DFT results

r2SCAN predicts that CrPt7 (space group I4/mmm) has a magnetic moment of 0.38 μB/atom.
mBEEF predicts that CoCu2Pt2Pd4 (space group Imm2) has a magnetic moment of 0.34 μB/atom.
r2SCAN gives Ca2Co2CuO5 (space group Amm2) a magnetic moment of 0.48 μB/atom.
HISS gives UBiTe (space group P4/nmm) a magnetic moment of 0.96 μB/atom. In experiments on it, the saturation moment per atom is 0.7333 μB (single crystal, along c, 2 K, VSM magnetisation against field).
PBEsol gives ZnRhF6 (space group P-3) a magnetic moment of 0.12 μB/atom.
HSE06+D3(BJ) gives Co2Te (space group Cmcm) a magnetic moment of 1.19 μB/atom.
PBEsol gives MnTiSb2 (space group P-3m1) (120° spiral magnetic order) a magnetic moment of 0.00 μB/atom.
r2SCAN predicts that MgFeF6 (space group R-3) has a magnetic moment of 0.50 μB/atom.